chalcopyrite CdGeP2 (I-42d), Co substituting for Ge, 1 in 8 by HSE06 hybrid DFT (remark: doubtful) => calculated maximum bandgap in the neighbourhood of the Fermi energy 0.590 eV [expt.: undoped CdGeP2 (I-42d): band gap = 1.8 eV]
trigonal Cs2 La2 S1 Se3 (No. 156), As substitutional on Se (As_Se) (site 2 of 3), As doping level: 16.7% by DFT (PBEsol) => calculated maximum bandgap in the neighbourhood of the Fermi energy 0.985 eV, calculated energy separation between the highest filled and lowest empty states 0.000 eV
monoclinic Mo3 S2 Te6 W1 (No. 8), neutral Te vacancy (V_Te) (site 3 of 6), 24 atoms/cell by r2SCANh => calculated maximum bandgap in the neighbourhood of the Fermi energy 0.345 eV, calculated energy separation between the highest filled and lowest empty states 0.345 eV
orthorhombic Ag1 B1 Hg2 S4 (No. 31), Au substitutional on Hg (Au_Hg), on 1 of 8 sublattice sites by HSE06 hybrid DFT => calculated maximum bandgap in the neighbourhood of the Fermi energy 1.515 eV, calculated energy separation between the highest filled and lowest empty states 0.000 eV
tetragonal titanium disulfide (No. 87), neutral S vacancy (V_S) (site 2 of 2), 36 atoms/cell by r2SCAN meta-GGA (remark: doubtful: the moment doesn't fit the electron count, so bands are partly filled on this k-mesh) => calculated maximum bandgap in the neighbourhood of the Fermi energy 0.651 eV, calculated energy separation between the highest filled and lowest empty states 0.000 eV [expt.: TiS2 (P-3m1): band gap = 0.3 eV (give or take 0.1, an indirect gap, at an unstated temperature, by angle-resolved photoemission, on a nearly stoichiometric sample)]
alpha-strontium metatantalate by DD-r2SCANH => calculated maximum bandgap in the neighbourhood of the Fermi energy 5.721 eV, calculated energy separation between the highest filled and lowest empty states 5.721 eV [expt.: band gap = 4.4 eV (orthorhombic)]
Br6 Ca1 Pb2, neutral Br vacancy (V_Br) (next to 1 Ca and 2 Pb) in a sheet, 27 atoms/cell by HSE06 hybrid DFT => calculated maximum bandgap in the neighbourhood of the Fermi energy 2.221 eV, calculated energy separation between the highest filled and lowest empty states 1.060 eV, net spin magnetization integrated over the cell 1 Bohr magnetons, largest on-site spin moment 0.181 Bohr magnetons
monoclinic AlNbO4 (C2/m) by r2SCANh => calculated maximum bandgap in the neighbourhood of the Fermi energy 4.992 eV, calculated energy separation between the highest filled and lowest empty states 4.992 eV
ReCl3 (R-3m) by DFT-LDA => calculated maximum bandgap in the neighbourhood of the Fermi energy 0.938 eV, calculated energy separation between the highest filled and lowest empty states 0.938 eV
rhombohedral K1 O8 S2 V1 (No. 148), N substitutional on O (N_O) (4-fold site), on 1 of 32 sublattice sites by HSE06 hybrid DFT (remark: doubtful) => calculated maximum bandgap in the neighbourhood of the Fermi energy 2.315 eV
tetragonal Ge1 Hf1 O8 Sn2 (No. 115), S substitutional on O (S_O) (next to 1 Hf and 2 Sn), on 1 of 16 sublattice sites by DFT (PBEsol) => calculated maximum bandgap in the neighbourhood of the Fermi energy 1.332 eV, calculated energy separation between the highest filled and lowest empty states 1.332 eV
MgCd2ZnO4 (C2/m), Cu substituting for Cd, 1 in 8 by r2SCANh => calculated maximum bandgap in the neighbourhood of the Fermi energy 1.812 eV, calculated energy separation between the highest filled and lowest empty states 1.812 eV, net spin magnetization integrated over the cell 1 Bohr magnetons, largest on-site spin moment 0.713 Bohr magnetons
LuSBr (Pmmn), P substituting for S, 1 in 8 by DD-r2SCANH (remark: doubtful) => calculated maximum bandgap in the neighbourhood of the Fermi energy 2.176 eV
tetragonal Al1 As4 Ga1 In2 (No. 121), neutral Ga on the Al site (Ga_Al), 40 atoms/cell by HSEsol => calculated maximum bandgap in the neighbourhood of the Fermi energy 0.972 eV, calculated energy separation between the highest filled and lowest empty states 0.972 eV
rhombohedral Al2 Ga2 N1 P3 (No. 160), neutral P vacancy (V_P) (next to 3 Al and 1 Ga), 32 atoms/cell by HSE06 hybrid DFT => calculated maximum bandgap in the neighbourhood of the Fermi energy 0.357 eV, calculated energy separation between the highest filled and lowest empty states 0.000 eV
orthorhombic Ba1 Cu1 La1 Se3 (No. 62), Sr substitutional on La (Sr_La), on 1 of 8 sublattice sites by DFT (PBEsol) => calculated maximum bandgap in the neighbourhood of the Fermi energy 1.068 eV, calculated energy separation between the highest filled and lowest empty states 0.000 eV
In3Al3As5Sb (P3m1), neutral As vacancy (site 3 of 5), 36-atom cell by B3LYP => calculated maximum bandgap in the neighbourhood of the Fermi energy 0.232 eV, calculated energy separation between the highest filled and lowest empty states 0.000 eV
hexagonal O11 Sr1 Ta4 (No. 182), Cr substitutional on Ta (Cr_Ta) (site 1 of 2), on 1 of 8 sublattice sites by HSE06 hybrid DFT => calculated maximum bandgap in the neighbourhood of the Fermi energy 2.291 eV, calculated energy separation between the highest filled and lowest empty states 2.291 eV, net spin magnetization integrated over the cell 1 Bohr magnetons, largest on-site spin moment 1.056 Bohr magnetons
γ-TaNO, Bi substitutional on Ta (Bi_Ta) (next to 4 N and 2 O), on 1 of 16 sublattice sites by HSE06 hybrid DFT => calculated maximum bandgap in the neighbourhood of the Fermi energy 2.482 eV, calculated energy separation between the highest filled and lowest empty states 2.482 eV [expt.: undoped TaNO (C2/m): band gap = 2.03 eV (powder, optical)]
MgZn2O3 (Pmn21), neutral Zn-on-Mg antisite, 48-atom cell by HSE06 hybrid DFT => calculated maximum bandgap in the neighbourhood of the Fermi energy 2.918 eV, calculated energy separation between the highest filled and lowest empty states 2.918 eV [expt.: MgZn2O3 (alloy, P63mc): band gap = 3.99 eV (film, optical transmission)]
orthorhombic As5 Ga6 P1 (No. 25) by evGW@r2SCAN => calculated maximum bandgap in the neighbourhood of the Fermi energy 1.843 eV, calculated energy separation between the highest filled and lowest empty states 1.843 eV
InSiTe3 (P-31m), Fe substituting for In, 1 in 6 by HSE06 hybrid DFT => calculated maximum bandgap in the neighbourhood of the Fermi energy 0.914 eV, calculated energy separation between the highest filled and lowest empty states 0.914 eV, net spin magnetization integrated over the cell 5 Bohr magnetons, largest on-site spin moment 3.770 Bohr magnetons
NaH2S2O4 (C2) by HISS => calculated maximum bandgap in the neighbourhood of the Fermi energy 5.935 eV, calculated energy separation between the highest filled and lowest empty states 5.935 eV
orthorhombic Bi1 Ca1 I1 O2 (No. 63), S substitutional on O (S_O), on 1 of 12 sublattice sites by DFT-LDA => calculated maximum bandgap in the neighbourhood of the Fermi energy 2.532 eV, calculated energy separation between the highest filled and lowest empty states 2.532 eV
monoclinic Hf1 S2 Se2 Zr1 (No. 11), neutral Se on the Hf site (Se_Hf), 24 atoms/cell by optB88-vdW => calculated maximum bandgap in the neighbourhood of the Fermi energy 0.774 eV, calculated energy separation between the highest filled and lowest empty states 0.774 eV
monoclinic Ge1 Hf2 O8 Sn1 (No. 6) by HSE06 hybrid DFT => calculated maximum bandgap in the neighbourhood of the Fermi energy 3.969 eV, calculated energy separation between the highest filled and lowest empty states 3.969 eV
NaGaGeO4 (I-4), Sn substituting for Ga, 1 in 5 by TM => calculated maximum bandgap in the neighbourhood of the Fermi energy 2.615 eV, calculated energy separation between the highest filled and lowest empty states 0.000 eV
wolframite-type ScTaO4 (P2/c), Re substituting for Sc, 1 in 4 by DD-r2SCANH => calculated maximum bandgap in the neighbourhood of the Fermi energy 2.054 eV, calculated energy separation between the highest filled and lowest empty states 1.836 eV, net spin magnetization integrated over the cell 2 Bohr magnetons, largest on-site spin moment 1.816 Bohr magnetons
orthorhombic Mg2 O3 V1 (No. 71), N substitutional on O (N_O) (site 2 of 2), on 1 of 18 sublattice sites by HSE06 hybrid DFT => calculated maximum bandgap in the neighbourhood of the Fermi energy 2.239 eV, calculated energy separation between the highest filled and lowest empty states 0.000 eV
orthorhombic Cd1 Hg1 S3 Zn1 (No. 25), In substitutional on Zn (In_Zn) (site 2 of 2), on 1 of 4 sublattice sites by DFT (PBEsol) => calculated maximum bandgap in the neighbourhood of the Fermi energy 0.458 eV, calculated energy separation between the highest filled and lowest empty states 0.000 eV
breyite (CaSiO3) (P-1) by r2SCAN+D3(BJ)-ATM => calculated maximum bandgap in the neighbourhood of the Fermi energy 5.603 eV, calculated energy separation between the highest filled and lowest empty states 5.603 eV
tetragonal As6 Ga7 N1 (No. 119), In substitutional on Ga (In_Ga) (site 2 of 4), on 1 of 14 sublattice sites by HSE06 hybrid DFT => calculated maximum bandgap in the neighbourhood of the Fermi energy 0.831 eV, calculated energy separation between the highest filled and lowest empty states 0.831 eV